At the r²SCAN level, Al$_3$Pt$_4$La$_2$Ge [P-4m2, no. 115] shows a mean atomic volume of 19 A^3/atom.
At the r²SCAN level, AmRbO$_3$ [Pm-3m, no. 221] shows a mean atomic volume of 16 A^3/atom.
At the r2SCAN+U+rVV10 level, MnHgAg$_2$Cl$_6$ [R3, no. 146] shows a mean atomic volume of 23 A^3/atom.
According to r²SCAN, Cr3S4-type Co$_3$Se$_4$ has a mean atomic volume of 17 A^3/atom. Measurements on Co3Se4 (C2/m) find a volume of 16.29 Å³/atom (diffraction).
According to r²SCAN, ZrNi$_2$Te$_3$ [C2/m, no. 12] has a mean atomic volume of 24 A^3/atom.
According to r²SCAN, Zn$_2$AgCu [P4/mmm, no. 123] has a mean atomic volume of 14 A^3/atom.
According to r²SCAN, AuAg$_2$Y$_3$ [P-3m1, no. 164] has a mean atomic volume of 23 A^3/atom.
At the r²SCAN level, Rh$_2$ZrHf$_3$ [P4mm, no. 99] shows a mean atomic volume of 19 A^3/atom.
At the r2SCAN+rVV10 level, PuI$_3$Br [Imma, no. 74] shows a mean atomic volume of 42 A^3/atom.
According to r²SCAN, AlMg$_3$Sb$_3$ [Pnma, no. 62] has a mean atomic volume of 25 A^3/atom.
According to r²SCAN, Y$_5$AsP$_4$ [Immm, no. 71] has a mean atomic volume of 23 A^3/atom.
According to r²SCAN, MnCo3Pt12 [P4/mmm] has a mean atomic volume of 15 A^3/atom.
According to r²SCAN, Na$_2$SO$_3$ [P-3, no. 147] has a mean atomic volume of 13 A^3/atom. Experimentally, it has a volume of 13.10 Å³/atom (diffraction).
At the r²SCAN level, Be$_9$Nb$_2$Hf [R-3m, no. 166] shows a mean atomic volume of 11 A^3/atom.
At the r2SCAN+rVV10 level, Y$_6$Sb$_5$Se [C2/m, no. 12] shows a mean atomic volume of 29 A^3/atom.
At the r²SCAN level, BeNbTaB [Amm2, no. 38] shows a mean atomic volume of 12 A^3/atom.